{"formula": "MgPt3", "sg": "#69", "xc": "DFT (r2SCAN)", "average volume per atom [A^3/atom]": 15.4, "experimental value": "MgPt3 (P4/mmm): volume 14.00 Å³/atom (diffraction)"}
{"formula": "CrHf2In", "sg": "#65", "xc": "MACE-MPA-0 (machine-learned potential)", "average volume per atom [A^3/atom]": 19.2}
{"formula": "IrRhPt10", "sg": "I4/mmm", "case": "-1.5% biaxial strain in the (001) plane", "xc": "hybrid DFT (HSE06)", "average volume per atom [A^3/atom]": 14.7}
{"formula": "MgMoO4", "sg": "#88", "xc": "DFT-PBEsol", "average volume per atom [A^3/atom]": 10.8, "experimental value": "MgMoO4 (C2/m): volume 13.23 Å³/atom (293 K, diffraction)"}
{"formula": "Y2C electride", "sg": "R-3m", "case": "-0.8% biaxial strain in the (0001) plane", "xc": "DFT (LDA)", "average volume per atom [A^3/atom]": 21.2, "experimental value": "unstrained Y2C (R-3m): volume 22.71 Å³/atom (diffraction)"}
{"formula": "P3YZn3", "sg": "#194", "xc": "DFT-PBEsol", "average volume per atom [A^3/atom]": 18.8}
{"formula": "Li2Na2O4Sn", "sg": "#12", "xc": "DFT (LDA)", "average volume per atom [A^3/atom]": 11.6}
{"formula": "Au2Ba4O4S4Sr", "sg": "#71", "xc": "DFT (LDA)", "average volume per atom [A^3/atom]": 21.2}